DFT (r2SCAN) predicts that MgHCl (space group P6_3/mmc) (under biaxial strain of +1.5% in the (11-20) plane) has a lattice constant a of 4.405 Å, a lattice constant c of 7.193 Å, a density of 1.697 g/cm³, a mean distance to the nearest neighbour of 2.037 Å, a shortest distance from H to its first shell of neighbours of 1.798 Å and a longest distance from H to its first shell of neighbours of 1.798 Å.
DFT (r2SCAN) gives In4HgTe3 (space group P2/c) a volume of 30 Å³/atom.
DFT-LDA predicts that PbHfN2 (space group P4/nmm) (on the lattice of BaHfN2) has an electron effective mass of 0.25 m_e.
hybrid DFT (HSE06) gives AgSn2InTe4 (space group P2/m) (+3% biaxial strain in the (100) plane) a density of states within about 0.2 eV of the Fermi level of 0.300 states/eV per atom.
DFT (PBEsol) predicts that CuMoF6 (space group R-3) has a volume of 13 Å³/atom.
DFT (PBEsol) predicts that Ti3MoCo2Si3 (space group Amm2) has a volume of 13 Å³/atom.
DFT (PBEsol) gives Co6CdCu2Si3 (space group Cmmm) a lowest optical phonon at the zone centre (negative if imaginary) of 128.4 cm⁻¹.
DFT (PBEsol) predicts that Cu4AgAl (space group C2/m) has a mean distance from the Ag site to its 12 nearest neighbours of 2.642 Å.
In the lab, unstrained MnTe (P63/mmc) shows a volume of 25.20 Å³/atom (diffraction). DFT (r2SCAN) gives MnTe (space group F-43m) (-0.75% biaxial strain in the (111) plane) a volume of 32 Å³/atom.
hybrid DFT (HSE06) predicts that CO2 (space group P42/mnm) (started as P41212) (remark: doubtful: it includes the strain energy of another functional's geometry) has a formation energy of -1.3 eV/atom.
SCAN+rVV10 gives HoLa2O4Cl (space group P4/mmm) a magnetic moment of 0.5 μB/atom.
DFT (r2SCAN) gives Ta3NbO6 (space group P-1) a longest distance from Nb to its first shell of neighbours of 2.304 Å.
As measured, unstrained PuGa2 (AlB2 type, P6/mmm) has a = 4.248, c = 4.107 Å. As measured, unstrained PuGa2 (AlB2 type, P6/mmm) has a density of 9.77 g/cm³ (X-ray). DFT (PBEsol) predicts that PuGa2 (space group P6/mmm) (under biaxial strain of +1.5% in the (11-20) plane) has a lattice constant a of 4.551 Å, a lattice constant c of 3.309 Å, a density of 10.87 g/cm³, a mean distance to the nearest neighbour of 2.754 Å, a shortest distance from Ga to its first shell of neighbours of 2.593 Å and a longest distance from Ga to its first shell of neighbours of 2.646 Å.
DFT (r2SCAN) gives Ir4CuNi3 (space group Pmm2) a density of 16.44 g/cm³ and a mean distance to the nearest neighbour of 2.563 Å.
DFT (r2SCAN) predicts that SrTi3O7 (space group P21/m) (-2% uniaxial strain along [100]) has a lattice constant a of 6.511 Å, a lattice constant b of 3.835 Å, a lattice constant c of 10.78 Å, a density of 4.271 g/cm³, a mean distance to the nearest neighbour of 1.904 Å and a shortest distance from O to its first shell of neighbours of 1.767 Å.
MN15-L gives Zn2SnGeW2O12 (space group P-3) a calculated smallest direct gap of 3.184 eV.